First-principles data

Formula, Symmetry, Method, Result, experimental value
ordered ZnS0.2Se0.8, R3m, HSE06, calculated band gap 2.54 eV, "ZnS0.2Se0.8 (P63mc): band gap = 2.84 eV (nanostructure, UV-vis absorption edge)"
Al3P2As, P3m1, GFN1-xTB (tight binding), volume 21.5 Å³/atom, -